PBE0 predicts that inverse perovskite Ca<sub>3</sub>PbO (external pressure of 1 GPa) has a calculated lowest direct band-gap energy E<sub>dir</sub> of 1.107 eV.
PBEsol0 predicts that ScAl<sub>7</sub>N<sub>8</sub> [Pm, No. 6] has a calculated lowest direct band-gap energy E<sub>dir</sub> of 5.845 eV.
GW (G₀W₀@PBE) gives AgBr (silver bromide) [F-43m, No. 216] ((001) biaxial strain, ε = +0.5%) a calculated lowest direct band-gap energy E<sub>dir</sub> of 2.401 eV. Measurements on unstrained AgBr (phase not stated) find a smallest direct gap of 4.44 eV (4.2 K, exciton peak plus binding energy, optical absorption).
HSE06@PBE gives SnGe<sub>2</sub>SiO<sub>8</sub> [Cmm2, No. 35] ((001) biaxial strain, ε = +2%) a calculated lowest direct band-gap energy E<sub>dir</sub> of 3.020 eV.
HSE06@PBE predicts that Sr<sub>2</sub>ZrSnO<sub>6</sub> [Fm-3m, No. 225] has a calculated lowest direct band-gap energy E<sub>dir</sub> of 5.958 eV.
PBE+D3 predicts that a two-dimensional crystal of PbI<sub>2</sub> (lead iodide) has a calculated lowest direct band-gap energy E<sub>dir</sub> of 2.885 eV.
HSE06 predicts that RbLuSe<sub>2</sub> [R-3m, No. 166] (uniaxial [0001] strain of +3%, laterally clamped) (remark: doubtful) has a calculated lowest direct band-gap energy E<sub>dir</sub> of 2.279 eV.
HSE06@PBE gives HfZrSiGeO<sub>8</sub> [I-4m2, No. 119] a calculated lowest direct band-gap energy E<sub>dir</sub> of 6.649 eV.
AM05 predicts that Ge3Si3N8 [P-6] has a calculated lowest direct band-gap energy E<sub>dir</sub> of 3.222 eV.
rSCAN predicts that CsTe<sub>2</sub>O<sub>6</sub> [R-3m, No. 166] has a calculated lowest direct band-gap energy E<sub>dir</sub> of 0.568 eV. Experiment gives CsTe2O6 (R-3m) a band gap of 1.36 eV (powder, diffuse reflectance).
PBEsol predicts that SiO<sub>2</sub> (silica) [Pna2<sub>1</sub>, No. 33] ([100]–[010] shear strain: +0.75%) has a calculated lowest direct band-gap energy E<sub>dir</sub> of 5.845 eV. Experimentally, unstrained SiO2 (P42/mnm) has an optical gap of 8.75 eV (single crystal, 290 K, optical absorption threshold).
HSEsol predicts that HfZr2SiO8 [Pmm2] (on the lattice of HfZr2TiO8) has a calculated lowest direct band-gap energy E<sub>dir</sub> of 2.626 eV.